Simulation summary

Sc3P in Cmcm, spin-paired calculation
functional: DFT-r2SCAN
bulk modulus: 78 GPa

Ni8BaAs4(301) surface in I4/m, spin-paired calculation
functional: DFT-r2SCAN
work function: 4.17 eV

MgCu2SiTe3S in Cm
functional: r2SCAN+rVV10
volume: 24.9 Å³ per atom

GaTa5B2 in I4/mcm
functional: DFT-r2SCAN
shear modulus: 156 GPa
Young's modulus: 384 GPa

CdNaRbO2 in C2/m
functional: DFT-r2SCAN
density: 4.73 g/cm³
energy above competing phases: 20 meV/atom
cohesive energy: 3.01 eV/atom

In2Te3 in Imm2
functional: r2SCAN+rVV10
volume: 36.0 Å³ per atom
expt.: In2Te3 (F-43m): volume 35.18 Å³/atom (diffraction)

hafnium titanate (HfTiO4) in P-42_1m
functional: DFT-r2SCAN
density: 7.01 g/cm³
cohesive energy: 7.25 eV/atom
expt.: HfTiO4 (Pbcn): density 7.21 g/cm³

AlW in P4/nmm
functional: DFT-r2SCAN
energy of formation: -0.12 eV per atom

InMg2CuS4 in I-42m
functional: DFT-r2SCAN
density: 3.36 g/cm³
energy above competing phases: 28 meV/atom
cohesive energy: 3.82 eV/atom

Mg2MnGa3 in Cmcm
functional: PBEsol+DMFT at 600 K with a fixed double counting, paramagnetic
paramagnet's gap by DMFT: 0.0 eV
largest instantaneous local moment along one axis by DMFT: 2.68 μB
paramagnet's largest lasting local moment along one axis by DMFT: 2.02 μB

silver zinc tin sulfide (Ag2ZnSnS4) in I-42m, (112) facet
functional: DFT-r2SCAN
surface energy: 0.49 J/m²

MnMgGe in P-62m
functional: DFT-r2SCAN
energy of formation: -0.24 eV per atom

FeCaC in P4/nmm
functional: r2SCAN with spin-orbit coupling, self-consistent
self-consistent anisotropy constant K in r2SCAN: -0.12 MJ/m³
self-consistent anisotropy energy per magnetic atom in r2SCAN: -0.0361 meV

BaV2O6 in C222
functional: G0W0 with spin-orbit coupling
calculated band gap: 5.09 eV

wurtzite-derived cadmium germanium nitride
functional: DD-r2SCANH with spin-orbit coupling
excess of the least direct gap over the band gap by DD-r2SCANH: 0.00 eV

BaMg2N2 in P-3m1
functional: diffusion Monte Carlo on cohesion (with LDA's fixed nodes)
cohesive energy by diffusion Monte Carlo: 3.65 eV per atom